Formula & Symmetry & Case & experimental value & Method & Remark & Atomic volume [Å³ per atom] \\
\hline
wurtzite CdSe & P63mc & -1% biaxial strain in the (10-10) plane & unstrained CdSe (P63mc): volume 28.05 Å³/atom (diffraction) & mBEEF & - & 29.0 \\
ordered ZnS0.25Se0.5Te0.25 & I-42m, tetragonal & uniaxial [001] strain of -1% & - & Stillinger-Weber (force field) & - & 23.5 \\
Ga3AsSb2 & P3m1 & at 6 GPa & - & HISS+SOC & - & 24.4 \\
In3BN4 & P-43m, cubic & under 3 GPa pressure & - & GFN1-xTB (tight binding) & - & 13.7 \\
ZrMoV4 & F-43m, cubic & - & - & WC & - & 15.0 \\
Ba2AgO2Br & R-3m & - & - & PBEsol+U & - & 26.0 \\
Bi3InSe3Te3 & R3m, rhombohedral & - & - & optPBE-vdW & - & 32.6 \\
ZrPt3S3Se5 & Pm, monoclinic & - & - & rev-vdW-DF2 & - & 21.7 \\
MgGa2Se4 & P-42m, tetragonal & - & - & r²SCAN & - & 25.4 \\
RuCoGa2 & C2/m, monoclinic & - & - & GGA-PBEsol & - & 12.5 \\
SiGe3 & R3m & -1.5% biaxial strain in the (0001) plane & - & rev-vdW-DF2 & - & 22.4 \\
Ti2VBi & P4/mmm, tetragonal & - & - & SevenNet-l3i5 (machine-learned potential) & doubtful: it relaxed to a cell whose proportions differ from the given one's by over 8% & 17.9 \\
WCu5 & C2/m, monoclinic & - & - & HSE12s & - & 12.7 \\
ScVO4 & P2/c, monoclinic & uniaxial [010] strain of -1.6% & unstrained ScVO4 (I41/amd): volume 11.72 Å³/atom (diffraction) & PET-MAD-S 1.6+D3(BJ) (machine-learned potential) & - & 10.0 \\
CsCl-type InLa & Pm-3m, cubic & - & - & LDA & - & 29.0 \\
paramontroseite VO2 & Pnma & -2.4% biaxial strain in the (010) plane & unstrained VO2 (Pnma): volume 11.21 Å³/atom (diffraction) & SevenNet-0 (machine-learned potential) & doubtful: it relaxed to a cell whose proportions differ from the given one's by over 8% & 11.1 \\